First-principles data

1. Bi1 Mg4 N6 Nb1 in Cm, monoclinic: TASK CBM effective mass 0.71 mₑ
2. Ba1 La1 O6 Ti2 in P4/mmm, tetragonal: vdW-DF-cx density of states N(E) averaged over approximately EF ± 0.2 eV 0.265 states/eV per atom
3. F6 Pb1 Sr1 in R-3m, rhombohedral, with the lattice vectors of SrGeF6: PBEsol lowest optical-branch frequency at the BZ center (negative for an imaginary mode) -139.3 cm^-1
4. PtCuZn4 in C2/m: vdW-DF-cx density of states N(E) averaged over approximately EF ± 0.2 eV 0.299 states/eV per atom
5. GeSe2 in I-42d, +1.5% biaxial strain in the (110) plane: HSE06 computed E_gap 2.63 eV [lab value: unstrained GeSe2 (amorphous): optical gap 2.1 eV (298 K)]
6. At2 Zn1 in I-42d, tetragonal: LAK computed E_gap 2.15 eV
7. Si: GFN1-xTB (tight binding) computed E_gap 0.59 eV [lab value: band gap 1.17 eV (0 K)]
8. Hf1 Nb1 O4 in I-4m2, tetragonal, under 4 GPa pressure: SCAN density of states N(E) averaged over approximately EF ± 0.2 eV 0.847 states/eV per atom
9. Pb4 S3 Se2 Sn1 in Imm2, orthorhombic: r2SCAN (remark: without LO-TO splitting) highest-frequency Γ mode without LO–TO splitting 223 cm^-1
10. Nb2GaC MAX phase in P63/mmc, +2.4% biaxial strain in the (10-10) plane, other dimensions held: PBEsol lowest optical-branch frequency at the BZ center (negative for an imaginary mode) 73.88 cm^-1
11. NbW2C2N in Amm2: HISS computed E_gap 0.00 eV
12. Ba2 Cd3 Ge4 Mg1 in C222, orthorhombic, (001)-plane biaxial strain: -0.5%: PBEsol strain energy Es 0.255 meV atom⁻¹, mean in-plane stress (negative in compression) -0.455 GPa
13. O1 Pb1 in Pmn2_1, orthorhombic: rev-vdW-DF2 mean atomic volume 19.1 A^3/atom [lab value: O1 Pb1 (P4/nmm): volume 19.67 Å³/atom (182 K, diffraction)]
14. Al1 Bi1 O2 S1 in P4mm, tetragonal: RPA@r²SCAN E_f -1.90 eV per atom
15. K2PtP2 in Cmcm: SCAN+rVV10 (remark: doubtful) hole effective mass (harmonic mean over directions) 0.360 mₑ
16. As6 Ga1 In5 in P31m, trigonal: r2SCAN lowest optical-branch frequency at the BZ center (negative for an imaginary mode) 44.30 cm^-1, isotropic average of the lattice thermal conductivity tensor at room temperature 16.19 W m-1 K-1, κph(300 K) perpendicular to the c axis 15.94 W m-1 K-1, c-axis κ_lat at room temperature 16.67 W m-1 K-1, average lattice thermal conductivity of the isotopically pure crystal at room temperature 16.22 W m-1 K-1